We ran r2SCAN on trigonal intermetallic Ru$_{3}$IrNi$_{2}$ (P3m1) and found that its average volume per atom is 12.8 Å³/atom.

When In3AlP3Sb (Pmm2) (+2% biaxial strain in the (100) plane) is calculated with r2SCAN, the average volume per atom is 27.2 Å³/atom.

When tetragonal AgCuCdSiS$_{4}$ (I-4) is calculated with Hartree-Fock (remark: doubtful: it relaxed to a cell whose proportions differ from the given one's by over 8%; without LO-TO splitting), the highest optical phonon frequency at Γ is 533 cm^-1.

We ran rev-vdW-DF2 on monoclinic sodium indium gallium iodide (NaIn$_{2}$GaI$_{4}$) (P2/m) (under uniaxial strain of -1.5% in the [001] direction) and found that its average volume per atom is 38.4 Å³/atom.

When Fe2NiGa (F-43m) is calculated with LDA, the N(E) within ~0.2 eV of E$_{F}$ is 0.845 states/eV per atom, the mean carrier speed at the Fermi energy is 2.649 10⁵ m/s, the near-E$_{F}$ spin polarization is -35.78 % and the max. atomic spin moment m$_{s}$ is 2.411 μ_B.

We ran r2SCAN on orthorhombic rubidium gold sulfide (RbAuS) (Cmcm) (lattice parameters set to KAuS values) (remark: without LO-TO splitting) and found that its highest optical phonon frequency at Γ is 337 cm^-1.

When trigonal ordered Nb$_{0.5}$Ta$_{0.5}$SiC$_{2}$ (P3m1) is calculated with HSEsol, the lowest zone-center optical phonon frequency (negative if imaginary) is 83.85 cm^-1.

When Mg3ZnS2Te2 (Pmm2) is calculated with GW (G0W0 from r²SCAN), the calculated min. direct gap is 3.294 eV.

When tetragonal calcium zinc gallium silicide (CaZn$_{2}$GaSi) (I-4m2) is calculated with HSE06, the lowest zone-center optical phonon frequency (negative if imaginary) is 81.40 cm^-1.

When tetragonal manganese aluminum germanide (Mn$_{2}$AlGe) (I4mm) (under uniaxial strain of +2% in the [110] direction) is calculated with SevenNet-l3i5 (machine-learned potential), the elastic strain energy is 2.771 meV/atom and the longitudinal stress in uniaxial tension (+) or compression (−) is 3.113 GPa.

When triclinic CdHg$_{5}$S$_{4}$Se$_{2}$ (P1) is calculated with rVV10, the formation energy per atom is -0.25 eV per atom.

We ran r2SCAN on rock-salt SrO and found that its length of lattice vector a is 5.160 Å, its ρ is 5.010 g/cm³, its average nearest-neighbour interatomic distance is 2.580 Å, its distance from oxygen to the closest atom in its first coordination shell is 2.580 Å and its first-shell O bond distance (max.) is 2.580 Å. As measured, SrO (Fm-3m) has a = 5.15 Å (rock salt) and a density of 4.99 g/cm³ (rock salt, 300 K, X-ray density).

We ran B3LYP on cubic LiBC$_{4}$N$_{4}$ (P-43m) and found that its calculated min. direct gap is 8.484 eV.

When orthorhombic intermetallic Rb$_{2}$LiBi (Cmcm) ((001) in-plane biaxial strain of -1%) is calculated with vdW-DF-C09, the lowest zone-center optical phonon frequency (negative if imaginary) is 41.63 cm^-1.

When vacancy-ordered double perovskite Rb$_{2}$TiCl$_{6}$ (Fm-3m) is calculated with HSE06, the average volume per atom is 28.9 Å³/atom. In experiments on it, the volume is 27.13 Å³/atom (diffraction).

When orthorhombic Sr$_{2}$YScAg$_{4}$Zn$_{2}$ (C222) is calculated with AM05, the formation energy per atom is -0.15 eV per atom.